trigonal PtCs2F6 (space group P-3m1) by r²SCAN+rVV10 => V/N 17.9 Å^3/atom
trigonal HgPbF6 (space group P312) by r²SCAN => total magnetic moment per atom 0.00 μB per atom
rhombohedral Sb2Te3 by r²SCAN+rVV10 => formation enthalpy -0.13 eV atom⁻¹; vs measured: formation enthalpy -59.05 kJ/mol, or -0.1224 eV/atom (powder, 298 K, EMF with glycerol electrolyte)
monoclinic K4As2O7Br2 (space group C2) by r²SCAN => volumetric mass density 3.00 g/cc, E_hull (compound itself excluded from the hull) 88 meV/atom, cohesive energy of the solid 3.67 eV atom⁻¹
monoclinic CoKRbO3 (space group P21/m) by r²SCAN+U => total magnetic moment per atom 0.00 μB per atom
rhombohedral BeFeMgH6 (space group R3) by r²SCAN => formation enthalpy -0.15 eV atom⁻¹
calcite CaCO3 (space group R-3c), gap: HSE06 by the Bethe-Salpeter equation (on r²SCAN's bands, from HSE06's gap) => first optically allowed excitonic transition energy (using the HSE06 bandgap) 5.72 eV
Na3Co3Ge2O10 (space group C2/m) by r²SCAN => calculated energy band gap 2.21 eV
monoclinic Sn3TlAuK4 (space group Cc) by r²SCAN => V/N 36.3 Å^3/atom
rhombohedral BiLuSeS2 (space group R3m) by optB86b-vdW => V/N 25.5 Å^3/atom
orthorhombic PtYSi (space group Pnma) by PBE => V/N 18.8 Å^3/atom
monoclinic FeLu2O5 (space group C2/c) by r²SCAN+U => calculated minimum direct energy gap 0.93 eV